tetragonal Rh3Ag3Sb2 in P4mm | PBE | N(E) within ~0.2 eV of E_F 0.571 states/eV per atom
rhombohedral CsKH6GeO6 in R3 | r2SCAN | mean atomic volume 11.1 Å3/atom
rhombohedral Ga5P2As2Sb in R3m | GFN1-xTB (tight binding) | lowest zone-centre optic mode frequency (negative when imaginary) 24.47 cm-1
gamma-iron | PBE (remark: not the ground state) | mean atomic volume 10.7 Å3/atom; vs experiment: volume = 11.58 Å³/atom (diffraction)
hexagonal Hf3Pt in P6_3/mmc, at 10 gigapascals | PBE | mean atomic volume 18.7 Å3/atom
tetragonal YAlN2 in I4_1/amd | PBEsol | orientationally averaged effective hole mass (harmonic average) 0.440 m_e
GaAsSe2Te, ultrathin sheet, in the ScAsSe2Te lattice | PBEsol (remark: doubtful) | ionization potential 5.63 eV
Cd2SeTe in R-3m | PET-OMat-S (machine-learned potential) | mean atomic volume 26.3 Å3/atom